Calculated properties

In the lab, PbSnO3 (Fd-3m) shows a band gap of 2.8 eV (powder, UV-vis diffuse reflectance). HSE06 hybrid DFT predicts that lead metastannate [R3̄, #148] has a calculated smallest direct gap of 4.366 eV.
PET-MAD-S 1.6+D3(BJ) (machine-learned potential) gives Bi₂Sb₂SeTe₅ [Cm, #8] (remark: without LO-TO splitting) a highest-frequency Γ mode without LO–TO splitting of 179 cm⁻¹.